formula, symmetry, system, theory, remark, theoretical band gap [eV], experiment
CaCdCl₂H₂O₂, P3m1, "SL with (m, n) = (2, 2)", HSE06@PBE, -, 4.33, -
FeHgSb₂, P3̄m1, -, PBEsol, -, 0.00, -
GeSc₂Se₂Te₂, -, "atomically thin sheet, 180°-twisted bilayer, Se-on-Se stacking", HSE06, "doubtful: the step to a band edge, which was taken from another method's bands, may not hold here", 0.00, -
CdHgZn2Se2Te2, Pm, 1 + 1 superlattice, HSE06, -, 1.10, -
ordered W₀.₅Mo₀.₅S₂, P6̄m2, -, GW (G₀W₀@PBE), -, 1.30, "W0.5Mo0.5S2 (alloy, P63/mmc): band gap = 1.4 eV (photoluminescence at ambient conditions)"
Na2GeO3, Cmc21, -, r2SCAN, -, 3.88, -
ordered Cd₀.₇₅Zn₀.₂₅Te₀.₅Se₀.₅, Pm, -, mBJ, -, 1.66, -
tungsten disulphide, -, "atomically thin sheet, bilayer, 0° twist, S atop S", LDA (VWN), -, 1.65, -
Hf2GeSiO8, I-4, -, PBEsol, -, 4.52, -
ordered Hf₀.₅Zr₀.₅SnO₄, P2₁, "SL with (m, n) = (2, 2)", HSE06@PBE, -, 4.42, -
Ge₂NiPtZr₂, P4̄m2, "SL with (m, n) = (3, 3)", PBE, -, 0.53, -
ordered Cd₀.₅Hg₀.₅S, P3m1, "SL with (m, n) = (1, 1)", HSE06, -, 0.82, -
CdI2-type tin(IV) selenide, -, -, HSE06+D3(BJ), -, 0.94, band gap = 1.03 eV
CoNi₂Pt₂, R3m, -, PBEsol, -, 0.00, -
ordered InTe₀.₅Se₀.₅, -, atomically thin sheet, HSE06, -, 1.92, -
BLi₂Sb, Fm3̄m, -, PBE, -, 0.00, -
rutile TiO2, P42/mnm, -, r2SCAN, -, 2.25, "band gap = 3.03 eV (rutile, direct forbidden)"
cesium thallium trichloride, Fm3̄m, -, PBEsol, -, 0.97, CsTlCl3 (perovskite): optical gap = 2.5 eV (approximate value)
AlBi₂O₆Sc, R3m, "SL with (m, n) = (1, 1)", HSE06, -, 3.94, -
BiSbSeTe₂, -, atomically thin sheet, LDA, -, 0.66, -
beta-Mg3As2, P-3m1, -, HSE06@PBE, -, 1.54, "Mg3As2 (cubic, Ia-3): band gap = 2.6 eV"
zirconium(IV) sulfide, -, "atomically thin sheet, 2L, parallel, top-layer S over bottom-layer Zr", HSEsol, -, 1.65, -
ordered InAl₀.₅Ga₀.₅O₃, P6̄m2, "SL with (m, n) = (1, 1)", HSE06@PBE, -, 3.45, -
ordered Sn₀.₅Ge₀.₅S₀.₂₅Se₀.₇₅, Pm, "SL with (m, n) = (4, 4)", HSE06, "doubtful: the k-points may have missed a band edge, or a crossing of bands", 1.05, -